DFT results

* CuNO3 [R-3c]: DFT (PBEsol) electron effective mass 1.42 m₀
* HgSn [Pm-3m]: r2SCAN meta-GGA (remark: doubtful) nearest-neighbor distance averaged over all atoms 3.224 angstrom
* Hg4S3Te [Amm2]: PET-MAD-S 1.6 (machine-learned potential) min. optical phonon freq. at Γ (imag. as negative) 15.97 cm-1
* 3R-GaSe, ε_[1-100] = -2%, uniaxial: DFT-LDA computed electronic band gap 0.81 eV; vs experiment: unstrained GaSe (R3m): band gap 2.1 eV (Photoluminescence)
* RuPt2Ag [P4/mmm]: HSE06 hybrid DFT density of states within about 0.2 eV of the Fermi energy 0.712 states/eV per atom, mean Fermi velocity ⟨vF⟩ 4.655 10⁵ m/s
* ScMnPt2 [I4/mmm]: r2SCAN meta-GGA net spin moment 1.12 μB/atom
* Mn4HgSTe4 [R3m], in the Mg4HgSTe4 lattice: HSE06 hybrid DFT net spin moment 2.00 μB/atom
* LaSeF [R-3m]: LAK (remark: doubtful: it includes the strain energy of another functional's geometry) formation energy from the elements -3.31 eV per atom
* CaO [P63mc]: DFT (PBEsol) min. optical phonon freq. at Γ (imag. as negative) 73.27 cm-1, one-third of the trace of the high-frequency dielectric tensor 3.334, polarization-averaged long-wavelength refractive index 1.826, optical anisotropy Δn (ne − no) 0.014; vs experiment: CaO (NaCl type, Fm-3m): refractive index 1.84 (average over various wavelengths); CaO (rock-salt, Fm-3m): electronic permittivity 3.3
* ScZnAlO4 [R3m], ε_[0001] = -2.4%, uniaxial: PBE0 computed electronic band gap 5.89 eV
* TiNi2 [Fd-3m], ε_[001] = +1.6%, uniaxial: optB86b-vdW V/N 12.4 Å3/atom
* CsCoS2 [Immm]: r2SCAN-L (remark: doubtful: it includes the strain energy of another functional's geometry) formation energy from the elements -0.81 eV per atom
* In5P2AsN2 [R3m]: HSE06 hybrid DFT density of states within about 0.2 eV of the Fermi energy 0.060 states/eV per atom
* Ti2Zr2N3 [C2/m]: PBEsol+DMFT maximum PM-phase persistent d-shell moment 0.050 Bohr magnetons, maximum instantaneous local moment of a d shell 1.440 Bohr magnetons, quasi-particle mass in units of the bare band mass 1.068
* BeHgSn2As4 [I-42m]: rSCAN (remark: doubtful: it includes the strain energy of another functional's geometry) formation energy from the elements -0.15 eV per atom
* Mo2RuAl3 [P63/mmc], in the Nb2RuAl3 lattice: rev-vdW-DF2 density of states within about 0.4 eV of the Fermi energy 0.578 states/eV per atom